Simulation summary

Zn12HfGe5O24 (P1) by r2SCANh => calculated energy gap 3.7 eV
GaAlAsP (R3m, no. 160) by HSE06 hybrid DFT => calculated energy gap 1.9 eV
Lu₂MgSe₄ (Pnma, no. 62) by HSE06 hybrid DFT => calculated energy gap 2.4 eV
RbErHgTe₃ (Cmcm, no. 63) by HSE06 hybrid DFT (remark: 4f levels left out) => calculated energy gap 1.6 eV
InSbSe (P2₁/m, no. 11) by HSE06 hybrid DFT => calculated energy gap 1.3 eV
SrGaSiH (P3m1, no. 156) by HSE06 hybrid DFT => calculated energy gap 1.0 eV
BaBi₂O₄ (C2/m, no. 12) by r2SCAN meta-GGA => calculated energy gap 3.1 eV
SrZnOTe (P6₃mc, no. 186) by HSE06 hybrid DFT => calculated energy gap 3.0 eV
rhombohedral LaGaO₃ by r2SCAN+rVV10 => calculated energy gap 4.5 eV; vs expt.: LaGaO3 (orthorhombic perovskite, Pnma): band gap = 4.4 eV
CdBeO2 (I-42d) by r2SCANh => calculated energy gap 2.8 eV
double perovskite Ba₂TmNbO₆ by r2SCAN+rVV10 (remark: 4f levels left out) => calculated energy gap 3.5 eV
WSb₂O₆ (C2/m, no. 12) by HSE06 hybrid DFT => calculated energy gap 2.5 eV; vs expt.: WSb2O6 (P-1): band gap = 2.42 eV (nanostructure, UV-vis absorption edge of a suspension)